DFT results

formula, symmetry, case, functional, volume per atom [Å3/atom], measured
LuBiF6, #11, -, r2SCAN, 12.8, -
L12 TiCo3, -, -, PBE, 11.7, volume = 11.80 Å³/atom (diffraction)
Li2ZnGe, #194, -, PBE, 16.5, Li2ZnGe (F-43m): volume = 14.28 Å³/atom (diffraction)
Ca2MnGaO5, #46, -, r²SCAN+U, 12.3, -
Mn3Cr2S6, #164, -, r2SCAN, 17.9, -
P4S5, #11, -, r²SCAN+rVV10, 23.0, volume = 23.20 Å³/atom (diffraction)
KHg(CN)3, Cmcm, -, r²SCAN+rVV10, 18.3, -
RbLiCrO4, #173, -, r2SCAN, 16.4, volume = 16.92 Å³/atom (diffraction)
GdPd4, #87, -, r2SCAN, 17.1, -
Cu2Pd3F10, #14, -, r2SCAN, 12.9, -
GdRhIn2, #63, -, r2SCAN, 21.9, -
Li3FePdO5, #11, -, r²SCAN+U, 9.2, -
B2 CuBe, -, -, r2SCAN, 9.6, volume = 9.82 Å³/atom (diffraction)
Cs2KP, #194, -, r²SCAN+rVV10, 40.5, -
Pr2Dy3Au4, #193, -, r2SCAN, 26.2, -
Rh4PbAs3, #44, -, r2SCAN, 16.8, -
BaZnSn, P-6m2, -, r2SCAN, 31.7, BaZnSn (P63/mmc): volume = 31.37 Å³/atom (diffraction)
BaCuGe2O6, #81, -, r2SCAN, 15.7, -
HoPd2Cu2In, #44, no spin, r2SCAN, 16.5, -
RbK2BO3, Pmmn, -, r2SCAN, 27.3, -
GdMg5, F-43m, -, r2SCAN, 24.9, -
SmTaO4, #141, -, PBE, 15.7, -
KAu3Tl2As2, R-3m, -, r²SCAN+rVV10, 25.7, -
Ba2AlS3Cl, #11, -, PBE, 30.9, -
KLaTe2, #166, -, PBE, 39.7, volume = 38.36 Å³/atom (diffraction)
SrO2, #139, -, HSE06, 14.0, volume = 13.76 Å³/atom (diffraction)
SrHgO2, #194, -, r2SCAN, 20.2, SrHgO2 (P3221): volume = 20.14 Å³/atom (diffraction)
rock-salt PrAs, -, -, PBE, 28.2, volume = 26.96 Å³/atom (diffraction)
Pb3HgBr6, #164, -, r²SCAN+rVV10, 35.0, -
TlRuO3, #221, -, r2SCAN, 12.2, -
Cs2NiO2(O2), #15, -, r²SCAN+U, 22.5, -
C15 CaAl2, #227, -, PBE, 21.4, volume = 21.49 Å³/atom (diffraction)